DFT results

Formula	Symmetry	System	Method	Remark	Magnetic moment [μ_B/atom]	expt.
K1 O8 Se2 V1	C2/m	lattice fixed to that of KVS₂O₈	r2SCAN	-	0.17	-
lanthanum titanium oxide LaTi₇O₁₂	Im3̄	lattice fixed to that of LaMn₇O₁₂	r2SCAN	-	0.34	-
Fe2AlB2	Cmmm	+1.6% biaxial strain in the (001) plane	PBEsol	-	0.44	unstrained Fe2AlB2 (Cmmm): saturation moment per atom 0.48 μB (2 K, saturation magnetisation)
Mg-La-Nd-Ag compound Mg₄La₂NdAg₄	Immm	-	PBEsol	-	0.36	-
sodium lithium iron hydride Na₂LiFeH₆	P3̄m1	UUD spin structure	PBEsol+SOC	-	0.03	-
MnB2GeO6	R-3	spins alternating (0001) planes	r2SCAN	-	0.00	-
wurtzite MnTe	-	-	PBEsol	not the ground state	2.46	-
silver copper oxide Ag₂Cu₂O₃	I4₁/amd	P = 6 GPa	WC	doubtful	0.04	-
chromium gallium carbide Cr₃GaC₂	P6₃/mmc	-	AM05	-	0.44	-
Nb-Al-Co compound NbAlCo	P6₃/mmc	lattice fixed to that of NbRuCo	AM05	-	0.00	-
Ba2CoZnO2S2	P3m1	on the lattice of Sr2CoZnO2S2	HSE06	-	0.38	-
titanium niobium telluride Ti₂NbTe₄	C2/m	-	r2SCAN	-	0.44	-